Al5Co2Ti (I4/mmm) was studied in HSE, where its cell volume per atom equals 13.5 Å^3/atom.

VNb8 (I4/mmm) (-2.4% uniaxial strain along [001]) was studied in GGA-PBEsol, where its density of states within about 0.2 eV of the Fermi energy equals 1.442 states/eV per atom, its E_strain equals 5.606 meV/atom and its longitudinal stress in uniaxial tension (+) or compression (−) equals -4.191 GPa.

FeScLa2O6 (P-6m2) was studied in PBEsol+SOC, where its magnetic moment per atom equals 0.50 μB/atom.

In experiments on unstrained MgBaF4 (Cmc21), the optical gap is 9.5 eV (absorption onset from transmission and excitation spectra). Within TM, MgBaF4 (Cmcm) (+3% uniaxial strain along [010]) is found to have a theoretical direct band gap of 6.844 eV.